Simulation summary

SrMg2Bi2 (space group P-3m1); PBEsol; calculated band gap: 0.51 eV
trigonal AlBPSb (space group P3m1), +2.4% strain applied along the [0001] axis; PBE0; calculated band gap: 1.84 eV
ZnO (space group F-43m), at 1.5 GPa; GW (G₀W₀@PBE); calculated band gap: 1.84 eV [measured: ZnO (zinc blende, F-43m) at ambient pressure: band gap 3.27 eV]
α-gallium, applied [010]–[001] shear of +5.4%; LDA (VWN); calculated band gap: 0.00 eV [measured: unstrained Ga (Cmce): band gap 0 eV (a metal, no gap)]